First-principles data

We ran hybrid DFT (HSE06) on a neutral gallium vacancy defect (site 2 of 7) in As2Ga7P4Sb (#8) (periodic cell with 42 atoms) and found that its calculated width of the largest electronic gap close to E_F is 0.450 eV, its calculated occupied-unoccupied gap is 0.000 eV and its highest spin magnetic moment among all atomic sites is 0.267 Bohr magnetons. We ran DFT (PBEsol) on AlMo2O8Tl (#164) and found that its calculated width of the largest electronic gap close to E_F is 3.948 eV and its calculated occupied-unoccupied gap is 3.948 eV. When Ge substituting for As in Rb2NaAs (P63/mmc) (1 in 8) is calculated with DD-RSH-CAM (remark: doubtful: the cells may be in different spin or electronic states, so their differences needn't come from the stated change), the calculated width of the largest electronic gap close to E_F is 0.725 eV, the calculated occupied-unoccupied gap is 0.725 eV and the highest spin magnetic moment among all atomic sites is 0.539 Bohr magnetons. When CuNaS3Ti (#62) is calculated with HISS, the calculated width of the largest electronic gap close to E_F is 1.382 eV and the calculated occupied-unoccupied gap is 1.382 eV. Measurements on Ag2Cs2S4Ti (P42/mcm) find a band gap of 2.44 eV (optical absorption). We ran GW (G0W0@r²SCAN) on Ag2Cs2S4Ti (#132) and found that its calculated width of the largest electronic gap close to E_F is 3.008 eV and its calculated occupied-unoccupied gap is 3.008 eV. Measurements on undoped MnF2 (rutile, P42/mnm) find a band gap of 9.0 eV. We ran r²SCAN+rVV10 on a neutral H interstitial in MnF2 (Pbcn) (24-atom cell) and found that its calculated width of the largest electronic gap close to E_F is 1.646 eV and its calculated occupied-unoccupied gap is 1.646 eV. We ran HISS on Sr4AuN2I (R-3m) and found that its calculated width of the largest electronic gap close to E_F is 1.514 eV and its calculated occupied-unoccupied gap is 1.514 eV. When neutral antisite magnesium on the zinc sublattice (next to 1 S and 3 Te) in MgS2TeZn2 (#156) (periodic cell with 54 atoms) is calculated with LC-ωPBE, the calculated width of the largest electronic gap close to E_F is 6.288 eV and the calculated occupied-unoccupied gap is 6.288 eV.